| crystal | symmetry | system | expt. | method | remark | result |
|---|---|---|---|---|---|---|
| FeCu3Al2 | Pnma | - | - | DFT-PBE | - | maximum site-projected spin moment 1.970 μB |
| orthorhombic Y3Co2Si3 (yttrium cobalt silicide) | Cmcm | - | - | DFT-PBE | - | maximum site-projected spin moment 0.000 μB |
| rhombohedral Ni6MnO8 (nickel manganese oxide) | R-3m | (0001) plane strained biaxially by +1% | - | DFT-PBE | doubtful | maximum site-projected spin moment 2.759 μB; elastic strain energy 1.363 meV/atom |
| hexagonal Eu3Co5Ni3Zn4 intermetallic | P63mc | - | - | PBE+U | - | maximum site-projected spin moment 6.760 μB |
| CuWO4 | P-1 | - | ordered moment 0.67 μB (for Cu) | MS2 | - | maximum site-projected spin moment 0.706 μB |
| 3R-LiS2Ti | - | - | - | DFT (r2SCAN) | doubtful | maximum site-projected spin moment 0.753 μB |
| tetragonal AsBaBiMn | I-4m2 | at the lattice parameters of BaMnSbBi | - | DFT (LDA) | - | maximum site-projected spin moment 3.846 μB |
| monoclinic Li4Mn3Nb3O16Te2 | Cm | uniaxial [010] strain of -1.2% | - | DFT (r2SCAN) | not the ground state | maximum site-projected spin moment 4.116 μB; elastic strain energy 4.773 meV/atom; applied uniaxial stress (σ > 0 for tension) -1.073 GPa |
| orthorhombic Lu3V2MnGe6 (lutetium vanadium manganese germanide) | Cmmm | - | - | DFT-PBE | - | maximum site-projected spin moment 2.070 μB |
| orthorhombic NaCoF4 (sodium cobalt fluoride) | Cmmm | (001) plane strained biaxially by -1.5% | - | LDA+U | - | maximum site-projected spin moment 3.213 μB |
| huebnerite MnO4W | - | AFM, alternating (001) planes | MnO4W (wolframite, monoclinic P2/c): ordered moment 4.5 μB (for Mn, 9 K, neutron diffraction) | DFT-PBEsol | - | maximum site-projected spin moment 4.235 μB; energy relative to the FM-initialized state -56.52 meV per Mn atom |
| AsMn2PS6 | - | 2D slab | - | DFT-PBEsol | - | maximum site-projected spin moment 1.931 μB |
| BiI3-type Cl3Fe | - | uniaxial [11-20] strain of +3% | unstrained Cl3Fe (R-3): ordered moment 4.3 μB (for Fe, 4.2 K, neutron diffraction) | rVV10 | not the ground state | maximum site-projected spin moment 3.807 μB; elastic strain energy 2.463 meV/atom; applied uniaxial stress (σ > 0 for tension) 1.108 GPa |
| Mn3Co6In2Sb | P-3m1 | - | - | DFT-PBEsol | - | maximum site-projected spin moment 3.147 μB |
| tetragonal SrNi4Ge2 (strontium nickel germanide) | I4/mcm | - | - | DFT-PBE | - | maximum site-projected spin moment 0.000 μB |
| orthorhombic Br2MnO2Ti | Pmm2 | (001) plane strained biaxially by +2% | - | vdW-DF | - | maximum site-projected spin moment 4.460 μB |
| tetragonal La2RuAlO6 (lanthanum ruthenium aluminum oxide) | P4/mmm | - | - | DFT-PBEsol | doubtful | maximum site-projected spin moment 0.209 μB |
| La6Fe6P17 | I-43m | - | - | DFT-PBE | - | maximum site-projected spin moment 0.810 μB |
| NaCr3O2F6 | P21/c | - | - | PBE+U | - | maximum site-projected spin moment 2.930 μB |
| monoclinic ClFeO | P2/c | uniaxial [100] strain of +1% | - | revTPSS | - | maximum site-projected spin moment 1.266 μB |
| orthorhombic Na2FeO3 (sodium iron oxide) | Cmc21 | +1% biaxial (001) strain at constant perpendicular cell length | - | LDA+U | - | maximum site-projected spin moment 3.210 μB; elastic strain energy 1.313 meV/atom; average in-plane stress (tensile positive) 1.536 GPa |
| CsCrTa2O7 | Pmc21 | - | - | DFT (r2SCAN) | - | maximum site-projected spin moment 2.950 μB |
| cubic MnGa4 intermetallic | Im-3m | - | ordered moment 0.8 μB (for Mn, at 1.5 K, by neutron powder diffraction, on a polycrystal) | DFT-PBEsol | - | maximum site-projected spin moment 1.224 μB |
| VSe2 (vanadium selenide) | - | 2D slab, at the lattice parameters of NbSe2 | - | DFT-PBEsol | - | maximum site-projected spin moment 0.960 μB |
| CdCoF4 | Cmmm | - | - | vdW-DF-cx | - | maximum site-projected spin moment 2.667 μB |
| Rb2MnTe2 | Ibam | at 8 GPa | - | DFT-PBEsol | - | maximum site-projected spin moment 3.948 μB |
| monoclinic MgMnOSe | Pm | (010) plane strained biaxially by +2% | - | DFT-PBE | - | maximum site-projected spin moment 3.911 μB; elastic strain energy 5.123 meV/atom; average in-plane stress (tensile positive) 2.728 GPa |
| trigonal ordered MnTe0.5Se0.5 | P3m1 | - | - | hybrid DFT (HSE06) | - | maximum site-projected spin moment 4.536 μB |
| rhombohedral GdGa2AlO6 (gadolinium gallium aluminum oxide) | R3 | uniaxial [0001] strain of +1.5% | - | r2SCAN+D3(BJ) | - | maximum site-projected spin moment 6.753 μB |
| orthorhombic Mn3O4 (manganese oxide) | Fdd2 | - | Mn3O4 (I41/amd): ordered moment 4.65 μB (for Mn, the largest, on the Mn²⁺ site, at 4.2 K, by neutron diffraction) | DFT (r2SCAN) | - | maximum site-projected spin moment 4.236 μB |
| Li4NiTeO6 | C2 | - | - | DFT (r2SCAN) | - | maximum site-projected spin moment 1.660 μB |
| Bi2FeAlO6 | P4/mmm | at 4.5 GPa | - | optB88-vdW | doubtful | maximum site-projected spin moment 1.371 μB |